DFT results

crystal; symmetry; measured; theory; theoretical band-gap energy [eV]
BaMg2P2; I4/mmm; -; HSE06 hybrid DFT; 1.3
(NH4)2CuCl4·2H2O; P4_2/mnm; -; HSE06 hybrid DFT; 3.3
CsPu(PO4)2; P-3; -; r2SCAN meta-GGA; 0.9
C5H3NO3S; Pna2_1; -; HSE06 hybrid DFT; 3.1
K5Hf2F13; C2/m; -; r2SCAN meta-GGA; 7.4
Sr3CaO4; Cmmm; -; GW (G0W0@r²SCAN); 5.7
Tl3La2AcTe6; C2/m; -; HSE06 hybrid DFT; 1.4
Na15Pb4; I-43d; -; HSE06 hybrid DFT; 0.0
ScVO4; C2/m; ScVO4 (I41/amd): optical gap 3.49 eV (77 K, lowest band of the luminescence excitation spectrum); HSE06 hybrid DFT; 3.8
HfV2F8; C2/m; -; HSE06 hybrid DFT; 3.7
KCm(NH2)4; C2/c; -; HSE06 hybrid DFT; 3.8
YZnCl5; C2/c; -; HSE06 hybrid DFT; 5.7
U2H2Br3Cl; P3m1; -; HSE06 hybrid DFT; 2.3
Pa2F9; I-43m; -; HSE06 hybrid DFT; 0.0
Ga2Te2Se; Cc; Ga2Te2Se (defect zincblende with ordered vacancy planes, F-43m): band gap 1.22 eV (optical transmission and reflectance); HSE06 hybrid DFT; 1.1
La3As2P; Immm; -; HSE06 hybrid DFT; 0.0
Ag2ZnSiTe4; I-4; -; HSE06 hybrid DFT; 1.6
LaZn2GaAl; Imm2; -; r2SCAN meta-GGA; 0.0
HgZnTe2; Pna2_1; -; HSE06 hybrid DFT; 1.1
Sc2S3; R-3m; Sc2S3 (Fddd): band gap 2.8 eV; HSE06 hybrid DFT; 2.6
LiAgZrF6; P-31c; -; HSE06 hybrid DFT; 5.5
V3SeBr7; Cm; -; HSE06 hybrid DFT; 2.0
Zn3(AsO4)2·8H2O; C2/m; -; HSE06 hybrid DFT; 5.4
TaV2O6; Amm2; -; HSE06 hybrid DFT; 1.4
K2MgNpSe4; P2/m; -; HSE06 hybrid DFT; 2.2
K3LiCd2F9; P-3m1; -; HSE06 hybrid DFT; 0.0
Y2Cu5Ga3; Ibam; -; r2SCAN meta-GGA; 0.0
K3Ca2NbO6; C2/m; -; HSE06 hybrid DFT; 5.2
Fr2UO2S2; C2/m; -; HSE06 hybrid DFT; 2.6
KFePuS3; P2_1/m; -; HSE06 hybrid DFT; 1.4
CoP3O9; P-1; -; HSE06 hybrid DFT; 2.7
KOsH2Cl8; P-1; -; HSE06 hybrid DFT; 2.3